Calculations on the (100) surface of Zr2Co2Sn (space group Cmmm) (7.8 Å film) with PBEsol yield a WF of 3.98 eV. With optB88-vdW, we obtain for zirconium(IV) sulfide (space group P21/m, no. 11) a calculated energy band gap of 1.03 eV. In experiments on ZrS2 (phase not stated), the band gap is 1.68 eV (indirect). With HSE06, we obtain for the point defect N_i (q = 0) in Ga2Mg4N (space group I41/amd, no. 141) (simulation box of 28 atoms) a density of states N(E) averaged over approximately EF ± 0.4 eV of 0.166 states/eV per atom. With SCAN, we obtain for the point defect Ti_Y (next to 12 Si) in PtY2Si3 (space group P6/mmm, no. 191) (substituted fraction x = 1/8) a density of states N(E) averaged over approximately EF ± 0.4 eV of 0.306 states/eV per atom. Calculations on LiSc2RuO6 (space group P21/c) with PBEsol (remark: not the ground state) yield a highest spin moment of any atom of 1.611 Bohr magnetons. Calculations on Pd6Cu5Ge (space group Cmmm) with r2SCAN+D3(BJ)-ATM (remark: doubtful: it includes the strain energy of another functional's geometry) yield a formation energy of -0.24 eV per atom. Calculations on the point defect Pb_In in fluorite-type In2Pt (substituted fraction x = 1/16) with LDA (remark: doubtful: it includes the strain energy of another functional's geometry) yield a substitution energy E_sub of 0.60 eV. With sX-LDA, we obtain for the SnPb2S3 (010) surface (space group Imm2, no. 44) (d_slab = 8.8 Å) a calculated minimum direct band gap of 0.542 eV. Calculations on NiCu2Al2 (space group Cm) with r2SCAN yield a smallest interatomic separation of 2.481 Å. With r2SCAN, we obtain for CuMoTiHf (space group P4mm, no. 99) a unit cell dimension a of 3.252 Å and a unit cell dimension c of 6.171 Å. Calculations on the V2NbC2 (11-20) surface (space group R-3m, no. 166) (d_slab = 7.5 Å) with LDA yield a net magnetic moment μ of 0.08 μ_B/atom. With PBEsol, we obtain for Co7P4 (space group P-6m2) a density of states N(E) averaged over approximately EF ± 0.4 eV of 1.008 states/eV per atom, a spin polarization P close to the Fermi level of -25.10 % and a highest spin moment of any atom of 0.844 Bohr magnetons. With LDA, we obtain for the point defect P_Se in sodium hydrogen selenide (space group Ama2, no. 40) (substituted fraction x = 1/16) a total spin moment per cell of 0.999 Bohr magnetons and a highest spin moment of any atom of 0.335 Bohr magnetons. With HISS, we obtain for GaCuSrSi2 (space group I-4m2, no. 119) a density of states N(E) averaged over approximately EF ± 0.4 eV of 0.136 states/eV per atom. Calculations on the point defect Gd_In in alpha-copper indium diselenide (substituted fraction x = 1/8) with r2SCAN yield a total spin moment per cell of 7 Bohr magnetons and a highest spin moment of any atom of 6.804 Bohr magnetons. Calculations on rock salt lutetium monosulfide (space group Fm-3m, no. 225) with vdW-DF-cx yield an average volume per atom of 19.0 Å³/atom. In the lab, it shows a volume of 18.82 Å³/atom (diffraction).